According to r2SCAN meta-GGA, a neutral Hf vacancy (site 1 of 2) in HfAs in R3m (28-atom cell, Hf-rich) has a formation energy E_f of 2.38 eV.

At the optB86b-vdW level, a (100)-oriented surface of MgLaIrGe2 in I-4m2 (10.4 Å thick film) shows a workfunction of 3.85 eV.

According to r2SCAN meta-GGA, a (100)-oriented surface of InBiS2 in P21/m (12.5 Å thick film) has a nearest-neighbor distance averaged over all atoms of 2.597 Å, a slab thickness between the outermost nuclei of 10.96 Å and a minimum interatomic distance of 2.521 Å.

At the HSE06 hybrid DFT level, Bi substituting for Te in Li8N2Te in I41md (1 in 4) shows a ΔE_sub of 2.66 eV.

At the DFT (PBEsol) level, a (100)-oriented surface of PtGaS in P21 (11.0 Å thick film) shows a specific surface energy of 0.66 J m-2.

At the DFT (PBEsol) level, a (11-20)-oriented surface of LuBiO2 in R-3m (3.4 Å thick film) shows a workfunction of 3.85 eV.

According to HISS, a (100)-oriented surface of MgZn5O6 in C2/m (19.1 Å thick film) has an E_vac − E_VBM of 6.28 eV.

At the vdW-DF3-opt2 level, the (010) surface of Sc5AlN6 in Cmmm (19.8 Å film) (remark: doubtful: the gap is so narrow that the bands may be crossed or inverted) shows a calculated band gap of 0.11 eV.

At the r2SCAN meta-GGA level, a neutral Te vacancy (V_{Te}) in La3Te4 in I-43d (in the tellurium-rich limit, using a cell of 28 atoms) shows a formation energy E_f of 3.45 eV.

At the DFT (PBEsol) level, ZnIn2S4 in P-42m shows a CBM effective mass of 0.18 m₀.

According to PBEsol+DMFT, Co3Pt5 in P4/mmm has a max. long-lived d moment (PM state) of 1.455 Bohr magnetons and a largest instantaneous d-shell magnetic moment of 1.865 Bohr magnetons.

At the HSE12 level, CmCl3 in P63/m shows a largest local spin magnetic moment μ_spin of 6.795 Bohr magnetons.

According to SCAN, Rh2PdSn in I4/mmm has a density of states within about 0.4 eV of the Fermi energy of 1.067 states/eV per atom.

At the HSE06 hybrid DFT level, Pb replacing Si (Pb_{Si}) in 2H-silicon carbide in P63mc (2.78% Pb doping) shows a calculated widest band gap in the vicinity of the Fermi level of 3.128 eV and a calculated energy of the lowest unoccupied state relative to the highest occupied state of 3.128 eV. Experiment gives undoped SiC (2H, P63mc) a band gap of 3.2 eV.

According to DFT (PBEsol), a (010)-oriented surface of RaAg2SnS4 in I222 (14.5 Å thick film) has an E_vac − E_VBM of 5.11 eV.

At the r2SCAN meta-GGA level, a (001)-oriented surface of γ-nickel (12.1 Å thick film) (remark: doubtful: it includes the strain energy of another functional's geometry) shows a specific surface energy of 2.54 J m-2. When Ni (Fm-3m) is measured, the mean surface energy is 2.385 J/m² (high temperature, printed temperature unit doubtful).

According to HSE06 hybrid DFT, vacancy-ordered double perovskite rubidium hafnium chloride has an average volume per atom of 30.9 Å3/atom.

According to HISS, HfZr2Ni4Bi4 in Fmm2 has a calculated widest band gap in the vicinity of the Fermi level of 0.583 eV and a calculated energy of the lowest unoccupied state relative to the highest occupied state of 0.583 eV.

At the HSE06 hybrid DFT level, a (100)-oriented surface of Mn2FeNi in I-4m2 (7.0 Å thick film) shows a density of states within about 0.2 eV of the Fermi energy of 0.289 states/eV per atom, a spin polarization near EF of -28.49 % and a largest local spin magnetic moment μ_spin of 4.144 Bohr magnetons.

According to HSE06 hybrid DFT, a (0001)-cut slab of RuIr2Co2 (around 10 Å in thickness, indices relative to the ordered structure's axes, outermost Ir exchanged for Rh) has a calculated band gap of 0.00 eV.

According to HSE06 hybrid DFT, Ag replacing In (Ag_{In}) in WZ indium phosphide (1 of 24 replaced) has a calculated widest band gap in the vicinity of the Fermi level of 1.219 eV and a calculated energy of the lowest unoccupied state relative to the highest occupied state of 0.000 eV. Experimentally, InP (P63mc) has a band gap of 1.42 eV (nanostructure, 300 K, photoluminescence).

At the DFT (PBEsol) level, a neutral Zn-on-Br antisite defect (Zn_{Br}) in a sheet of ZnBr2 (zinc bromide) (36-atom supercell) (remark: doubtful) shows an E_vac − E_VBM of 4.91 eV.

According to r2SCAN meta-GGA, a neutral K vacancy in K2AgVCl6 in P-3m1 (30-atom cell) has an average outward displacement of the defect's nearest neighbors of 0.085 Å and a maximum atomic displacement in the host lattice of 0.132 Å.

According to DFT (PBEsol), La4Te3S in R-3m has a lowest zone-center optical phonon frequency (negative if imaginary) of 60.40 cm⁻¹.